Relaxed structures from a DFT study of interstitial Ni in As2Te3 (C2/m)

They can include metastable forms and reference structures, such as a clean host or a free molecule. Learned potentials proposed many of the starting structures, and made any amorphous part.

A periodic cell (As20NiTe30), relaxed in r2SCAN+rVV10:
51
Lattice="-0.8559 0 9.9521 7.3066 -10.0542 0.0239 7.3066 10.0542 0.0239" pbc="T T T"
Te 5.363 -6.028 0.429
Te 5.333 -1.983 0.448
Te 12.679 -0.012 0.415
Te 5.376 6.053 0.399
Te 5.333 2.08 0.516
As 10.158 -4.059 1.461
As 10.147 -0.001 1.469
As 2.719 2.011 1.489
As 10.121 4.024 1.49
As 2.732 -2.008 1.572
Te 7.348 -7.968 2.708
Te 7.44 -3.948 2.67
Te 7.462 -0.011 2.721
Te 7.498 4.055 2.94
Te 7.407 8.064 2.895
Te 3.779 -4.007 3.38
Te 10.934 -2 3.422
Te 3.55 0.041 3.436
Te 10.936 2.016 3.434
Te 3.494 4.042 3.447
As 8.279 -5.994 4.191
As 8.432 -1.998 4.234
As 1.084 -0.027 4.34
As 8.456 1.957 4.275
As 8.841 5.7 4.698
Ni 8.151 7.783 5.276
As 12.46 0.068 5.739
As 5.211 5.975 5.729
As 5.193 -5.969 5.785
As 5.313 -1.987 5.768
As 5.313 2.001 5.848
Te 10.053 -4.043 6.64
Te 2.817 2.03 6.618
Te 2.812 -1.915 6.706
Te 10.024 0.012 6.651
Te 9.99 4.016 6.656
Te 6.318 8.03 7.051
Te 6.21 -8.011 7.202
Te 6.244 -3.994 7.269
Te 6.302 -0.02 7.306
Te 6.288 4.05 7.285
As 10.789 -2.07 8.554
As 3.553 4.003 8.629
As 3.507 -3.969 8.699
As 3.56 0.109 8.743
As 10.907 1.948 8.745
Te 8.328 -6.011 9.644
Te 8.335 -2.023 9.636
Te 1.01 0.023 9.655
Te 8.352 2.026 9.694
Te 8.295 6.08 9.716
